First-principles data

With LDA (VWN), we obtain for 2H-molybdenum ditelluride in No. 194 (at 1.5 GPa) a calculated band-gap energy of 0.59 eV. As measured, MoTe2 (2H, P63/mmc) at ambient pressure has a band gap of 0.88 eV (300 K, infrared measurement at ambient conditions).

Calculations on boron nitride (BN) in No. 42 with rev-vdW-DF2 yield a calculated band-gap energy of 3.38 eV. In experiments on BN (phase not stated), the band gap is 6.4 eV (300 K, indirect).

Calculations on Ba2SrWO6 in R-3 with PBEsol yield a calculated band-gap energy of 3.01 eV.

With PBEsol, we obtain for BiHf2KO6 in No. 38 a calculated band-gap energy of 3.52 eV.